DFT results

[DFT-r2SCAN] silver(I) arsenate [R3c], H(O) center (1-fold site), 1 in 16: theoretical largest energy gap near the Fermi level = 0.615 eV, theoretical HOMO-LUMO energy gap ΔE_HL = 0.000 eV; vs experiment: undoped Ag3AsO4 (P-43n): band gap 1.6 eV (powder)
[optB88-vdW+U] Ca₂Zn₂SO₃ [Pmm2]: theoretical energy band gap = 1.64 eV